formula & space group & case & functional & remark & result & experiment \\
\hline
orthorhombic InAs (indium arsenide) & Immm & - & r²SCAN+D3(BJ) & - & density of states within about 0.4 eV of the Fermi energy 0.502 states/eV per atom & - \\
rhombohedral InAl$_{3}$O$_{6}$ & R3 & - & PBEsol & - & Debye characteristic temperature from elastic data 747.7 K & - \\
Ga2SeS & P-6m2 & - & HSE06@PBE & - & computed lowest direct bandgap 1.880 eV & - \\
α-SnO & P4/nmm & - & rVV10 & - & a 3.890 Å; c-axis lattice parameter 4.946 Å; volumetric mass density 5.977 g/cm^3; average nearest-neighbor distance 2.267 Å; minimum first-shell coordination distance d$_{min}$ of O 2.267 Å; longest O–X distance (X = first-shell neighbor) 2.267 Å & a = 3.796 Å (litharge type (B10)), density 6.45 g/cm³ (tetragonal, 298 K) \\
GaN (gallium nitride) & - & +2% biaxial strain parallel to (0001) & Stillinger-Weber (force field) & - & V/N 11.8 Å³/atom & unstrained GaN (P63mc): volume 11.52 Å³/atom (diffraction) \\
monoclinic KLaCrO$_{3}$ & C2 & +2.4% biaxial strain parallel to (001) & PBE+U & - & maximum spin magnetic moment on a single atom 3.413 μB & - \\
orthorhombic PbZrCl$_{6}$ & Pmma & - & rVV10 & - & volumetric mass density 3.811 g/cm^3; average nearest-neighbor distance 2.689 Å; a 6.580 Å; cell parameter along the b axis 10.76 Å; c-axis lattice parameter 6.291 Å; average of the 6 shortest interatomic distances from the Zr site 2.565 Å & - \\
GaAlAsSb & R3m & -1% biaxial strain in the (0001) plane & PBE & - & V/N 26.6 Å³/atom & - \\
TiSiC2 & R3m & - & PBE & - & directional harmonic mean hole mass ⟨1/m$_{h}$*⟩⁻¹ 1.421 m_e & - \\
Ba2ZrTiO6 & Fm-3m & +1% biaxial strain in the (001) plane & HSE03 & - & computed energy band gap 3.59 eV & unstrained Ba2ZrTiO6 (alloy, Pm-3m): band gap 3.3 eV (diffuse reflectance) \\
HfZrTiSe6 & - & sheet & HSE06 & - & electron affinity (EA) 4.98 eV & - \\
ZrNbNO3 & P21 & - & PBEsol & - & lowest zone-center optical phonon frequency (negative if imaginary) 132.8 1/cm; mean electronic dielectric constant ε$_{∞}$ 7.389; direction-averaged n(0) 2.718 & - \\
alpha-NaS & P-62m & at 1 GPa & LDA & doubtful; without LO-TO splitting & ω$_{max}$(Γ) 475 1/cm & NaS (P63/mmc) at ambient pressure: highest zone-centre phonon 450 cm⁻¹ (powder, Raman) \\
MnFe3Pt2Ni2 & Pmmm & - & PET-OMat-S (machine-learned potential) & - & enthalpy of formation -0.13 eV/atom & - \\
trigonal CoFe & P$\bar{3}$m1 & - & PBEsol & doubtful & a 2.445 Å; c-axis lattice parameter 15.70 Å; volumetric mass density 9.380 g/cm^3; average nearest-neighbor distance 2.396 Å & CoFe (phase not stated): density 8031 kg/m³ \\
rhombohedral ScY$_{2}$InO$_{6}$ & R3 & - & r2SCAN & - & electron effective mass 0.49 m_e & - \\
Ta2W3MoN6 & Amm2 & - & PET-MAD-S 1.6 (machine-learned potential) & - & incompressibility 293 GPa & - \\
Sn$_{2}$SeTe$_{3}$ & - & two-dimensional (2D) nanosheet, using the W$_{2}$SeTe$_{3}$ cell parameters & PBEsol & - & average nearest-neighbor distance 2.893 Å; thickness excluding van der Waals radii 5.726 Å; average of the 6 shortest interatomic distances from the Sn site 3.084 Å & - \\
tetragonal GaBi (gallium bismuthide) & P4/mmm & - & PBE & - & enthalpy of formation 0.08 eV/atom & - \\
tetragonal Bi$_{2}$O$_{2}$Te (bismuth oxytelluride) & I4/mmm & - & PBE+D3(BJ) & - & density of states within about 0.2 eV of the Fermi energy 0.047 states/eV per atom & - \\
trigonal Hf$_{2}$S$_{3}$Se & P3m1 & using the Mo$_{2}$S$_{3}$Se cell parameters & LDA & - & computed energy band gap 0.00 eV & - \\
GaAlSb2 & Cm & +2% biaxial strain in the (001) plane & AM05 & - & V/N 23.4 Å³/atom & - \\
fcc Ir & Fm-3m & - & PBEsol & - & incompressibility 390 GPa & bulk modulus 355 GPa (fcc) \\
tetragonal CaSrO$_{4}$ & I422 & +3% [001] uniaxial strain, lateral dimensions fixed & HSE06@PBE & - & computed energy band gap 4.63 eV & - \\